monoclinic ordered Sn₀.₅Ge₀.₅Sb₂Se₂Te₂ [Cm], ultrathin sheet, 2 monolayers / LDA / calculated energy band gap 0.00 eV
InGaAlN3 [P21], (100) surface, 14.7 Å film / HSE06@PBE / calculated energy band gap 2.62 eV
monoclinic HfZrTaN₃ [C2] / PBEsol / calculated energy band gap 0.00 eV
(112̄0) rhombohedral ordered SnSe₀.₅Te₀.₅ surface [R3̄m], 8.7 Å thick / GLLB-SC / calculated energy band gap 1.44 eV
monoclinic ordered Ga₁.₅Al₀.₅NP [Cm] / HSE06@PBE / calculated energy band gap 1.18 eV
Mn₃Ir, film with its surfaces parallel to the (0001) planes, t ≈ 8 Å, outermost Mn atoms replaced with Mg / r2SCAN / calculated energy band gap 0.00 eV
hexagonal BiTeCl [P6₃mc] / PBE+D3(BJ) / calculated energy band gap 1.16 eV [experimental value: band gap 0.7 eV (polar hexagonal layered, optical spectroscopy)]
(010) orthorhombic Mo₃Al surface [Immm], 4.4 Å thick / PBEsol / calculated energy band gap 0.00 eV [experimental value: bulk Mo3Al (A15, Pm-3n): band gap 0 eV (a metal, no gap)]
(101̄0) trigonal Rb₂SnF₆ surface [P3̄m1], 16.1 Å thick / PBEsol / calculated energy band gap 4.91 eV
orthorhombic ordered Ga₀.₆Al₀.₄Sb [Imm2] / HSE06@PBE / calculated energy band gap 1.14 eV [experimental value: Ga0.6Al0.4Sb (alloy, F-43m): band gap 1.16 eV (300 K, cast ingot, p-type 8.6e17 to 2.8e18 cm-3, optical)]
(112̄0) trigonal ordered ZnS₀.₅Se₀.₅ surface [P3m1], 7.8 Å thick / HSE06@PBE / calculated energy band gap 3.50 eV
alpha-SnSe, ultrathin sheet, 3 monolayers / PBE (remark: doubtful) / calculated energy band gap 0.76 eV [experimental value: SnSe (alpha phase monolayer, staggered black-phosphorus type, Pnma): band gap 2.12 eV (monolayer, film, 4.2 K, scanning tunneling spectroscopy)]
orthorhombic ordered Zr₀.₅Ti₀.₅O₂ [Pmma] / PBE / calculated energy band gap 2.00 eV [experimental value: Zr0.5Ti0.5O2 (alloy, Pbcn): band gap 3.65 eV (diffuse reflectance at room temperature)]
(001) rocksalt MgS surface [Fm3̄m], 10.4 Å thick / LDA (VWN) / calculated energy band gap 2.71 eV
(001) orthorhombic VW₂Si₆ surface [Fmmm], 6.8 Å thick / RPBE / calculated energy band gap 0.00 eV
(110) orthorhombic ZrSSe surface [Imma], 5.3 Å thick / PBE / calculated energy band gap 1.13 eV [experimental value: ZrSSe (P-3m1): band gap 1.46 eV (single crystal, n-type, approximate)]
CuAu-ordered GaAs₀.₅P₀.₅ [P4̄m2] / GW (G0W0@PBE) / calculated energy band gap 1.53 eV [experimental value: GaAs0.5P0.5 (alloy, F-43m): band gap 2.0 eV (300 K)]
(112̄0) rhombohedral ordered Ga₀.₆Al₀.₄P surface [R3m], 3.9 Å thick / PBE+D3 / calculated energy band gap 2.02 eV
(010) orthorhombic MoFeP surface [Pnma], 7.3 Å thick / PBE (remark: doubtful) / calculated energy band gap 0.00 eV
CoFe [P-6m2] / LDA (remark: doubtful) / calculated energy band gap 0.00 eV [experimental value: CoFe (phase not stated): band gap 0 eV (metallic, no gap)]
tetragonal ordered Mo₀.₅W₀.₅O₃ [P4mm] / HSE06@PBE / calculated energy band gap 1.79 eV
(010) monoclinic GeSiN₂O surface [Cm], 4.5 Å thick / HSE06 / calculated energy band gap 1.87 eV
cubic CoAsS [P2₁3] / PBE / calculated energy band gap 0.91 eV [experimental value: CoAsS (cobaltite, Pca21): band gap 0.5 eV]
zinc-blende CdSe [F-43m], (110) surface, 11.0 Å film / PBE / calculated energy band gap 1.21 eV [experimental value: bulk CdSe (zincblende, F-43m): band gap 1.7 eV (300 K)]